Calculations on BaCdBi2 (I4/mmm) with DFT-r2SCAN yield a formation enthalpy of -0.66 eV/atom. With DFT-r2SCAN, we obtain for Cu7Ga5 (P-1) a magnetization M of 0.00 μB/atom. Calculations on Ru7B3 (30-31) (#186) with DFT-PBEsol yield a surface energy per unit area of 3.08 J/m². With DFT-r2SCAN, we obtain for Mn3Cu2O8 (100) (#12) an E_vac − E_VBM of 6.46 eV. Calculations on Pt3Y4 (#148) with DFT-r2SCAN yield a surface energy for the energetically favored orientation and termination of 1.03 J/m² and a work function Φ for the most stable facet and termination of 3.15 eV. With DFT-HSE06, we obtain for ZrHgS2 (#2) a theoretical bandgap of 0.00 eV. Calculations on Th3AsTe3 (#11) with r²SCAN+rVV10 yield a magnetization M of 0.00 μB/atom. With DFT-r2SCAN, we obtain for In5Pd2Sc4 (#55) a magnetization M of 0.00 μB/atom. Calculations on Ir2MoTi3 (01-12) (#164) with the study of adsorption in HSE06 (starting from r²SCAN's structures) yield an E_ads(H) from HSE06 of -1.374 eV. Measurements on Ge (Fd-3m) find a surface energy of 1.06 J/m² ({111} implied). With DFT-r2SCAN, we obtain for β-tin Ge (101) a surface energy per unit area of 0.51 J/m². Calculations on Ca2Cs3Br7 (#139) with DFT-r2SCAN yield a formation enthalpy of -2.22 eV/atom. With r²SCAN+U+rVV10, we obtain for BiTmTe3 (#166) a formation enthalpy of -0.91 eV/atom. When NiSb2 (Pnnm) is measured, the volume is 19.00 Å³/atom (diffraction). With DFT-r2SCAN, we obtain for nisbite (NiSb2) an average volume per atom of 21.2 Å³ per atom. With vdW-DF3-opt2, we obtain for 1T-HfSe2 (P-3m1) an average volume per atom of 24.6 Å³ per atom. With r²SCAN+U, we obtain for MoSr3O6 (#148) an E_f(V_O) at the surface of 3.32 eV. With r²SCAN+rVV10, we obtain for MgBaTe2O7 (#40) a crystallographic density Dx of 5.74 g/cc, an E_compound − E_competing phases of -8 meV per atom and a cohesive energy (E_coh) of 4.65 eV/atom. With r²SCAN+rVV10, we obtain for BiNi2S (#42) a formation enthalpy of -0.24 eV/atom. Calculations on ZnPr2 (#139) with DFT-r2SCAN yield a formation enthalpy of -0.22 eV/atom. With DFT-r2SCAN, we obtain for ReTeSe (#216) a shear modulus μ of 49 GPa and a tensile modulus of 123 GPa. Calculations on ZnSr (101) (#62) with DFT-r2SCAN yield a r²SCAN adsorption energy E_ads of molecularly adsorbed CH4 of -0.11 eV. With DFT-r2SCAN, we obtain for Li7W5O16 (Cm) (remark: the magnetic order is undecided) a maximum local magnetic moment of 0.16 μ_B, a Js of 0.04 T and a ferromagnetic stabilization energy relative to the lowest competing magnetic order of -1 meV per magnetic atom. With DD-RSH-CAM with spin-orbit coupling, we obtain for Mg28HgCd2ZnO32 (I4/mmm) a theoretical bandgap of 5.74 eV. Calculations on Au2Y3Ca (010) (#26) with DFT-r2SCAN yield a H adsorption energy (r2SCAN) of -0.89 eV, a Cl adsorption energy (r2SCAN) of -3.39 eV and a difference in adsorption energies (H minus Cl) at the r²SCAN level of 2.50 eV. Calculations on FeV23Sc4Ge24 (#5) with DFT-r2SCAN yield a formation enthalpy of -0.45 eV/atom. Calculations on NbHfB3 (131) (#63) with DFT-r2SCAN yield a workfunction of 4.19 eV. With vdW-DF-cx, we obtain for K2MgGeTe4 (I-42m) a theoretical bandgap of 0.53 eV. With r²SCAN+rVV10, we obtain for Al16Co7Hf6 (#225) a bulk modulus B0 of 147 GPa. Calculations on BeCoSi2P4 (#82) with DFT-r2SCAN yield a formation enthalpy of -0.31 eV/atom. Calculations on NbCuO3 (#12) with DFT-r2SCAN yield a vertical energy gap from the conduction band edge to the next band up of 0.68 eV, a smallest separation ΔE_min to the next band for near-edge hole states of 0.00 eV, a lowest hole effective mass in any crystal direction of 10.22 m0, a maximum eigenvalue of the hole effective-mass tensor of 23.19 m0, an abs(Ev↑ − Ev↓) of 0.00 eV and a vertical energy spacing from the valence band edge to the next band below of 0.29 eV. Calculations on neutral V_S in olivine-type Mg2SiS4 (#62) (S-rich) with DFT-r2SCAN yield a defect formation energy of 3.09 eV. Calculations on SnZnMgO4 (#74) with a hybrid's calculation of manganese's light (HSE06 ΔSCF on r²SCAN+U's structure, scaled to measurement) yield a photon energy of Mn(II) emission of 2.463 eV. In experiments on SbAs (R-3m), the volume is 25.35 Å³/atom (diffraction). With optB86b-vdW, we obtain for SbAs (#160) an average volume per atom of 26.1 Å³ per atom.